{"compound": "Fe₄Bi₂O₉", "space_group": "Pbam", "method": "HSE06", "computed minimum direct energy gap [eV]": 3.60, "lab value": "Fe4Bi2O9 (Pbam): smallest direct gap = 2.8 eV (film, optical)"}
{"compound": "Mn₃Gd₄O₁₂", "space_group": "P-1", "method": "r²SCAN", "computed minimum direct energy gap [eV]": 0.75}
{"compound": "Li2SnTeO6", "space_group": "R3", "method": "HSE06", "computed minimum direct energy gap [eV]": 3.92, "computed E_g (with SOC) [eV]": 3.81, "lab value": "Li2SnTeO6 (Pnn2): band gap = 4.0 eV"}
{"compound": "ScAsO₃", "space_group": "Pnma", "method": "r²SCAN", "computed minimum direct energy gap [eV]": 2.76}